Simulation summary

In the lab, undoped LuVO4 (I41/amd) shows a band gap of 3.87 eV (luminescence excitation spectra). When Ag replacing vanadium in zircon-type LuVO4 (space group I41/amd) (16.7% Ag) is calculated with MGGAC, the computed widest gap in the density of states around E_F is 2.155 eV and the computed ε(lowest unoccupied) − ε(highest occupied) is 0.805 eV.
When the (10-10) surface of HfN (space group P63/mmc) (13.5 Å film) is calculated with HISS, the DOS within ~0.2 eV of E_F is 0.249 states/eV per atom.
We ran LDA on a (100)-oriented PtB surface (space group I4/mmm) (5.7 Å film) and found that its work function Φ is 5.17 eV.
When a neutral Sn vacancy in BaCaSn2O6 (space group Pmn21) (40-atom cell) is calculated with r²SCAN, the average outward displacement of the defect's nearest neighbors is 0.174 Å and the largest displacement of a host atom is 0.402 Å.
We ran GGA-PBEsol on Hf replacing Sc in ScRhGe (space group Pnma) (1 in 8) and found that its substitution energy E_sub is 0.34 eV.
When a (11-20)-oriented Ta2CN surface (space group P3m1) (6.5 Å film) is calculated with r²SCAN, the specific surface energy is 1.60 J m⁻².
We ran HSE06 on Cu replacing Au in PdAuO2 (space group P63/mmc) (1 in 8) and found that its DOS within ~0.4 eV of E_F is 0.425 states/eV per atom.
When a (110)-oriented SrAuAg surface (space group Pnma) (6.0 Å film) is calculated with optB88-vdW (remark: doubtful), the work function Φ is 3.16 eV.